Within PBEsol, trigonal SrOs₂O₆ (P-31m, #162) is found to have a volume of 13.7 Å³/atom.
orthorhombic MgZn₄SeTe₄ (Imm2, #44) was studied in PBEsol, where its hole mass (harmonic mean over directions) equals 0.238 m_e, its shear modulus (Hill average) equals 20.48 GPa, its Young's modulus (Hill average) equals 53.96 GPa, its Poisson's ratio (Hill average) equals 0.317 and its longitudinal speed of sound in a polycrystal equals 3.821 km/s.
monoclinic Sr₂TiGeO₆ (C2/m, #12) (on the lattice of Sr2TiSnO6) was studied in PBEsol, where its calculated smallest direct gap equals 2.430 eV.
Within PBEsol, monoclinic AlGaSe₃ (Cc, #9) is found to have a longitudinal speed of sound in a polycrystal of 3.341 km/s, a transverse speed of sound in a polycrystal of 1.913 km/s and an elastic Debye temperature of 210.0 K.
rhombohedral Cd₂Zn₃Se₃Te₂ (R3m, #160) was studied in WC (remark: doubtful: it includes the strain energy of another functional's geometry), where its energy of formation equals -0.43 eV/atom.
La4Ga2O (I4/mmm) was studied in r2SCAN, where its volume equals 27.8 Å³/atom.
orthorhombic Sn₂CAs₄ (Aea2, #41) was studied in LAK (remark: doubtful: it includes the strain energy of another functional's geometry), where its energy of formation equals 0.45 eV/atom.
rhombohedral LaScAsTe (R3m, #160) was studied in PET-OMat-S (machine-learned potential) (remark: without LO-TO splitting), where its top optical phonon equals 225 cm-1.
rhombohedral Sb₄Se₂S (R-3m, #166) (at 1.5 GPa) was studied in rVV10, where its lowest optical phonon at the zone centre (negative if imaginary) equals 32.42 cm⁻¹.
ZnYAl4 (P-3m1) was studied in SCAN, where its calculated band gap equals 0.00 eV.
Within MS0, CsCl-type CoSi (Pm-3m) (+1% uniaxial strain along [001]) is found to have a volume of 10.6 Å³/atom.
Within r2SCAN, trigonal Sn₂Hg₄Se₅Te (P3m1, #156) is found to have a lowest optical phonon at the zone centre (negative if imaginary) of 18.96 cm⁻¹.
defect chalcopyrite CdAl2Te4 (I-4) was studied in PET-OMat-S (machine-learned potential), where its mean lattice thermal conductivity at 300 K equals 3.206 W/(m K), its lattice thermal conductivity across the c axis at 300 K equals 3.082 W/(m K), its lattice thermal conductivity along the c axis at 300 K equals 3.455 W/(m K) and its mean lattice thermal conductivity at 300 K with a single isotope of each element equals 3.258 W/(m K).
orthorhombic ZrPtZnIn (Imm2, #44) was studied in BEEF-vdW, where its density of states within about 0.4 eV of the Fermi level equals 0.378 states/eV per atom.
monoclinic Mg₃HfZr₅N₃ (Cm, #8) was studied in HSE06 (remark: doubtful), where its energy of mixing from MgZr2N and MgHf2N in the C2/m structure equals -1.465 meV/atom.
Within PBEsol, rhombohedral CsBiS₂ (R3m, #160) is found to have a volume of 29.6 Å³/atom.
Within HSE06, tetragonal PdAuIn₂ (P4/mmm, #123) (at 10 GPa) is found to have a calculated band gap of 0.00 eV.
Within BEEF-vdW, trigonal Sn₂PbSi (P3m1, #156) is found to have a volume of 34.6 Å³/atom.
Within LC-ωPBE+SOC, rhombohedral In₃AlSbAs₃ (R3m, #160) is found to have a calculated band gap of 4.94 eV.
Within WC, orthorhombic GaAl₂P₃ (C222, #21) is found to have a volume of 20.5 Å³/atom.
Within r2SCAN+D3(BJ), c-zirconium(IV) nitride (+0.5% biaxial strain in the (110) plane) is found to have a volume of 11.0 Å³/atom. Experimentally, unstrained Zr3N4 (I-43d) has a volume of 10.94 Å³/atom (diffraction).
Within rVV10, monoclinic InSbSeTe₂ (C2/m, #12) (+3% uniaxial strain along [010], other dimensions held) is found to have an energy relative to the unstrained cell of 5.478 meV/atom and a uniaxial stress, positive in tension of 1.787 GPa.
monoclinic K₂GaCoO₄ (Pm, #6) (on the lattice of K2AuCoO4) was studied in r2SCAN+rVV10, where its net moment equals 0.00 μB/atom.
Within PBEsol, Rb2Ag2HfS4 (C222) is found to have an energy of formation of -1.05 eV/atom.